First-principles data

compound  space group  case  functional  result  experiment
cubic aluminium (Al)  Fm3̄m  -  DFT-PBEsol  vL (polycrystal) 6.762 km s⁻¹; transverse elastic wave velocity in the polycrystal 3.445 km s⁻¹; Debye temperature (elastic) 454.2 K  longitudinal speed of sound 6.32 km/s (at 5 MHz), transverse speed of sound 3.04 km/s (polycrystal, 295 K), Debye temperature 428 K (referred to 0 K)
orthorhombic Sr₂ScNbO₆  Amm2  +3% (010) biaxial strain, out-of-plane dimension fixed  MACE-MPA-0 (machine-learned potential)  strain energy Es 20.44 meV per atom; average in-plane stress (tensile positive) 7.073 GPa  -
trigonal elemental selenium (Se)  P3₁21  -  PBE+D4  polycrystalline shear modulus in the Voigt-Reuss-Hill approximation 21.23 GPa; E_VRH 51.47 GPa; c11 40.41 GPa; c12 10.21 GPa; c13 26.84 GPa  shear modulus 9 GPa, Young's modulus 23.4 GPa (hexagonal, isotropic average of single-crystal elastic constants, ultrasonics), C11 18.7 GPa (hexagonal, single crystal, 300 K), C12 7.3 GPa (trigonal, single crystal, 298 K), C13 26.2 GPa (hexagonal, single crystal, 300 K)
rhombohedral Ga₃ScO₆  R3  -  MACE-MPA-0 (machine-learned potential)  average volume per atom 10.5 Å^3/atom  -
cubic RuGe  F4̄3m  -  PET-OMat-S (machine-learned potential)  average volume per atom 20.8 Å^3/atom  -
monoclinic Sn₂Pb₃Si₃  Pm  -  DFT-r2SCAN  density of states N(E) averaged over approximately EF ± 0.2 eV 0.248 states/eV per atom  -
1T-hafnium(IV) selenide  -  -1.5% biaxial strain parallel to (0001)  PBE+D3(BJ)  lowest zone-centre optic mode frequency (negative when imaginary) 92.01 cm⁻¹  -
orthorhombic Ca₂SrTi₃O₉  Amm2  [100] axis strained uniaxially by -4.5%  PET-MAD-S 1.6 (machine-learned potential)  average volume per atom 11.6 Å^3/atom  -